DFT results

When C (carbon) in #96 is calculated with r²SCAN, the calculated direct band gap is 5.881 eV. Experimentally, C (diamond, Fd-3m) has a smallest direct gap of 7.3 eV. When simple cubic arsenic is calculated with SevenNet-l3i5 (machine-learned potential), the volume is 20.3 Å³ per atom. Measurements on As (R-3m) find a volume of 21.52 Å³/atom (299 K, diffraction).